* Li₂MgNi₃O₈ (R-3m): DFT (r2SCAN) volume 9.4 Å³ per atom
* Ti₉Si₅Te₂ (P4₂/mcm): DFT (r2SCAN) volume 16.4 Å³ per atom
* ZnO (Immm): DFT (r2SCAN) volume 11.2 Å³ per atom [measured: ZnO (P63mc): volume 11.90 Å³/atom (293 K, diffraction)]
* Cu3TaTe4 (P3m1): r²SCAN+rVV10 volume 23.7 Å³ per atom
* Mg₃WO₆ (P2₁/c): hybrid DFT (HSE06) volume 10.2 Å³ per atom
* Be₈Hf₉Te₈ (Pmm2): r²SCAN+rVV10 volume 20.2 Å³ per atom
* K₂PbSi₃O₉ (P6₃/m): DFT (r2SCAN) volume 14.3 Å³ per atom
* Pb2Lu17Ta5O42 (P1): HSEsol volume 12.6 Å³ per atom
* CsDyS₂ (P6₃/mmc): r²SCAN+rVV10 volume 28.4 Å³ per atom
* Hg₂Zr₁₂N₁₁ (P-3m1): DFT (r2SCAN) volume 13.2 Å³ per atom
* CaHgSn₂(SO₄)₆ (R3): r²SCANh volume 14.7 Å³ per atom
* Ni34PdPt4AuSnGe38B (Cm): DFT (r2SCAN) volume 13.8 Å³ per atom
* Fe₁₄CoAl (Cmmm): DFT (r2SCAN) volume 11.8 Å³ per atom
* SrNb₂O₆ (P2₁/c): DFT (r2SCAN) volume 13.3 Å³ per atom [measured: volume 13.18 Å³/atom (diffraction)]
* NaSr4SiS4 (C2): DFT (r2SCAN) volume 26.9 Å³ per atom
* V₂₄Si₂₄SbAs₂₂Te (P4mm): DFT (r2SCAN) volume 14.4 Å³ per atom
* TiTaW₆Hg (P4/nmm): DFT (r2SCAN) volume 16.7 Å³ per atom
* ordered In₀.₇₅Ga₀.₂₅P (P-4m2): r²SCAN+rVV10 volume 24.1 Å³ per atom
* Sc2Ta3C5 (C2/m): DFT (r2SCAN) volume 11.5 Å³ per atom
* Ba₄Nb₆O₁₃ (I4/mmm): DFT (r2SCAN) volume 14.3 Å³ per atom
* CsLuO₂ (P6₃/mmc): r²SCAN+rVV10 volume 17.5 Å³ per atom
* Pd₈H₇ (Fm-3m): DFT (r2SCAN) volume 9.1 Å³ per atom
* Ba₂MgZnAs₂F₂ (P-4m2): DFT (r2SCAN) volume 22.3 Å³ per atom
* Zr2TiO3 (P-62m): DFT (r2SCAN) volume 12.2 Å³ per atom
* SrLaInSeS₃ (Pnma): r²SCAN+rVV10 volume 24.8 Å³ per atom
* CaAg3HfTa3O12 (R3c): DFT (r2SCAN) volume 12.3 Å³ per atom
* Sr₂Ca₃CdO₆ (Fddd): DFT (r2SCAN) volume 14.7 Å³ per atom
* Ba₂AgBiTe (P6₃/mmc): r²SCAN+rVV10 volume 36.9 Å³ per atom
* Ba₇In₄HfTa₄O₂₄ (R3m): DFT (r2SCAN) volume 14.2 Å³ per atom
* Ca2LaMn2O7 (Cmc21): DFT (r2SCAN) volume 11.8 Å³ per atom
* GeSi7C8 (P3m1): r²SCAN+rVV10 volume 10.5 Å³ per atom
* ScInSe2 (P63/mmc): DFT (r2SCAN) volume 25.4 Å³ per atom